Calculated properties

Task: estimate the SG4 result for ZnNiC6N6 in Fm-3m.
Answer: G_H 13.16 GPa, Hill-averaged Young's modulus 36.64 GPa, elastic constant C11 100.8 GPa, elastic constant C12 34.24 GPa and elastic constant C44 6.26 GPa

Q: What does MACE-MPA-0+D3(BJ) (machine-learned potential) give for ordered GaSe0.75S0.25 in P6_3mc (uniaxial [1-100] strain of +2.4%, laterally clamped)?
A: The strain energy E_s is 3.863 meV per atom and the uniaxial stress (tension positive) is 2.061 GPa.

Q: What does DFT (LDA) give for AsTe in Fm-3m (+1% [001] uniaxial strain)?
A: The calculated energy gap is 0.0 eV.

Q: What does DFT (r2SCAN) give for CsCrSe2 in R-3m?
A: The lowest Γ-point phonon frequency excluding acoustic modes (imaginary reported as negative) is 59.68 1/cm.

Q: What does DFT-PBEsol give for CoFeTiSi in F-43m?
A: The a-axis lattice constant is 5.654 Å, the density ρ is 7.010 g/cm3 and the average nearest-neighbour interatomic distance is 2.448 Å.

Q: What does DFT (LDA) give for L12 Fe3Ge?
A: The electronic density of states near the Fermi level (within about 0.2 eV) is 0.930 states/eV per atom, the Fermi velocity averaged over the Fermi surface is 2.099 10⁵ m/s, the spin polarisation near the Fermi level is -58.14 % and the largest atomic spin magnetic moment is 2.023 μ_B.
Experiment gives Fe3Ge (Pm-3m) an ordered moment of 2.2 μB (for Fe, by magnetisation measurements).

Q: What does DFT (r2SCAN) give for La3Sn4Ge2 in C2/m (on the lattice of La3Al4Ge2)?
A: The electronic density of states near the Fermi level (within about 0.2 eV) is 0.573 states/eV per atom.

Task: estimate the PET-OMat-S (machine-learned potential) result for RbGeBi in P6_3mc.
Answer: enthalpy of formation -0.1 eV per atom